DFT (r2SCAN) predicts that tetragonal CoSc6N4 in I4/mmm has a volume of 13 Å³/atom. DFT (r2SCAN) predicts that cubic Sr3BiN in Pm-3m has a volume of 28 Å³/atom. hybrid DFT (HSE06) predicts that monoclinic CaAlTiN3 in P21 has a volume of 13 Å³/atom. PBE0 predicts that orthorhombic Cs2WO2Cl4 in Imm2 has a volume of 30 Å³/atom. DFT (r2SCAN) predicts that hexagonal Tc5Si3 in P63/mcm has a volume of 13 Å³/atom. DFT (r2SCAN) gives cubic HgSiF6 in Fm-3m a volume of 16 Å³/atom. DFT (r2SCAN) predicts that Sc2GaAl5 in Pmmm has a volume of 17 Å³/atom. r²SCAN+rVV10 gives tetragonal HgGa2SiSb4 in I-42m a volume of 29 Å³/atom. DFT (r2SCAN) predicts that chalcopyrite ZnSiSb2 has a volume of 27 Å³/atom. As measured, AlBO3 (R-3c) has a volume of 7.91 Å³/atom (diffraction). DFT (r2SCAN) gives calcite-type AlBO3 a volume of 8 Å³/atom. DFT (r2SCAN) predicts that Zr2BeB3 in P-6m2 has a volume of 11 Å³/atom. Measurements on Mg3Sb2 (P-3m1) find a volume of 26.18 Å³/atom (diffraction). DFT (r2SCAN) predicts that cubic Mg3Sb2 in Ia-3 has a volume of 29 Å³/atom.